Computed values

Formula & Symmetry & System & Functional & Remark & E$_{f}$ [eV per atom] & experimental value \\
\hline
CoCuPtAl2 & Pmn21 & 2 + 2 superlattice & PET-OMat-S (machine-learned potential) & - & -0.34 & - \\
Ta2WMn & P4/mmm & - & DFT-r2SCAN & - & -0.06 & - \\
LaZrScSi & #12 & (2+2) SL & DFT-HSE06 & doubtful: it includes the strain energy of another functional's geometry & -0.49 & - \\
Cu$_{3}$Ni$_{3}$Sn$_{2}$ & #164 & (2+2) SL & DFT-PBEsol & - & -0.13 & - \\
PdPtSi & #123 & (2+2) SL & PET-OMat-S (machine-learned potential) & - & -0.68 & - \\
MgTiIrZn & #216 & - & SevenNet-0 (machine-learned potential) & - & -0.48 & - \\
InBAl$_{4}$P$_{2}$Sb$_{4}$ & #25 & (2+2) SL & DFT-HSE06 & doubtful: it includes the strain energy of another functional's geometry & -0.13 & - \\
Sc$_{2}$NiPd & #123 & (2+2) SL & DFT-PBEsol & - & -0.69 & - \\
Ag$_{2}$SnP$_{2}$ & #164 & - & DFT (LDA) & doubtful: it includes the strain energy of another functional's geometry & 0.13 & - \\
MnAsTe$_{2}$ & #166 & (1+1) SL & PET-OMat-S (machine-learned potential) & - & 0.12 & - \\
Sc4InGaS2 & P-3m1 & 2 + 2 superlattice & DFT-r2SCAN & - & -1.34 & - \\
Sr$_{2}$Mg$_{2}$BiSb & #107 & (1+1) SL & PBEsol+D3 & doubtful: it includes the strain energy of another functional's geometry & -0.78 & - \\
Cu$_{2}$GeS$_{3}$ & #44 & - & DFT-PBEsol & - & -0.37 & Cu2GeS3 (Cc): formation enthalpy -213.7 kJ/mol (298 K, EMF with Cu4RbCl3I2 solid electrolyte) \\
chalcopyrite CuBS$_{2}$ & - & - & rSCAN & - & -0.46 & - \\
ZrGeO$_{4}$ & #65 & - & DFT-HSE06 & - & -2.58 & - \\
RbTlF$_{2}$ & #38 & (3+3) SL & rev-vdW-DF2 & - & -2.23 & - \\
Ti$_{2}$W$_{4}$MnCo & #115 & (1+1) SL & MACE-MPA-0 (machine-learned potential) & - & -0.09 & - \\
AgIn$_{3}$As$_{2}$Se$_{2}$ & #115 & - & PET-OMAD-S (machine-learned potential) & - & -0.28 & - \\
SrCaIr$_{2}$ & #26 & - & DFT (LDA) & doubtful: it includes the strain energy of another functional's geometry & -0.14 & - \\
MoV4 & I4/m & - & WC & doubtful: it includes the strain energy of another functional's geometry & -0.06 & - \\
perovskite SrGeO$_{3}$ & - & - & DFT-r2SCAN & - & -2.48 & - \\
TiWMn & #107 & - & DFT-PBEsol & - & -0.18 & - \\
Hf$_{3}$Zr$_{3}$CN & #143 & (1+1) SL & DFT-PBEsol & - & -0.75 & - \\
CrRu$_{2}$Zn$_{2}$ & #139 & - & DFT-r2SCAN & - & 0.02 & - \\